Calculated properties

Crystal	Symmetry	Functional	Remark	Result	experimental value
SnO2 (tin dioxide)	P1	rigid-ion Morse (force field)	-	volume 31.9 Å³ per atom	SnO2 (P42/mnm): volume 11.91 Å³/atom (diffraction)
NiTa	P4/nmm	LAK	-	density of states within about 0.2 eV of the Fermi level 0.481 states/eV per atom; mean Fermi velocity 4.376 10⁵ m/s	-
LaOsSi3	I4mm	optB88-vdW	-	volume 18.8 Å³ per atom	-
MoCo	P4/mmm	optB88-vdW	without LO-TO splitting	top optical phonon 225 cm⁻¹	-